{"formula": "Be2GaGeSiN5", "sg": "P21", "xc": "DFT-r2SCAN", "enthalpy of formation [eV/atom]": -0.97}
{"formula": "B8 Pt1 Ti5", "sg": "Pmmm, orthorhombic", "xc": "DFT-r2SCAN", "average volume per atom [A^3/atom]": 9.5}
{"formula": "Hf3 Mg2 N1", "sg": "R3m, rhombohedral", "case": "interstitial He atom (He_i)", "xc": "DFT-r2SCAN", "binding energy of a single interstitial He atom [eV]": -1.91, "relaxation volume of one He interstitial [Å³]": 6.5, "He-induced change in net cell magnetic moment (one atom added) [μB]": -1.44}
{"formula": "B1 Co4 Y1", "sg": "P6/mmm, hexagonal", "xc": "DFT-r2SCAN", "average volume per atom [A^3/atom]": 12.3, "measured": "volume = 12.54 Å³/atom (diffraction)"}
{"formula": "Mo1 Se1 Te1", "sg": "Pnnm, orthorhombic", "xc": "the study of doping limits (r2SCAN+rVV10, against HSE06's band edges)", "n-type doping limit below the conduction band minimum [eV]": -1.01}
{"formula": "Ag3 Se1 Ta1 Te3", "sg": "R3m, rhombohedral", "xc": "an optimally tuned hybrid (PBE-based)", "SR exact-exchange weight from optimal tuning [%]": 26.6, "⟨r²⟩ − ⟨r⟩² of the Wannier function used for tuning [Å²]": 3.40}
{"formula": "C2 Hg2 Sc3", "sg": "R-3m, rhombohedral", "case": "(0001)-oriented surface", "xc": "DFT-r2SCAN", "work function φ [eV]": 3.50}
{"formula": "Lu3 O6 Y1", "sg": "Ia-3, cubic", "case": "carriers: electrons", "xc": "HSE06 with spin-orbit coupling where it matters, over all directions", "electron effective mass m* [m_e]": 0.46}
{"formula": "In2 Se1 Te2", "sg": "Cc, monoclinic", "xc": "r2SCAN+rVV10", "min ω_opt(Γ) [1/cm]": 32, "frequency of the highest optical mode at the Γ point (LO–TO splitting included) [1/cm]": 236}
{"formula": "Bi1 Ca1 Ge1 H1 O1 Se3", "sg": "C2/m, monoclinic", "xc": "r2SCAN+rVV10", "area-normalized exfoliation energy [meV Å⁻²]": 24.7}
{"formula": "Al1 Ga4 Mn1", "sg": "I4/mcm, tetragonal", "case": "(211)-oriented surface", "xc": "DFT-r2SCAN", "remark": "perhaps lowered by a distortion", "surface formation energy [J/m²]": 0.88}
{"formula": "Al1 As5 In4", "sg": "I-4m2, tetragonal", "case": "Si substituting for In (Si_In)", "xc": "the study of a defect (r2SCAN, against HSE06's band edges)", "defect formation energy at mid-gap under the most favorable growth conditions [eV]": 0.10}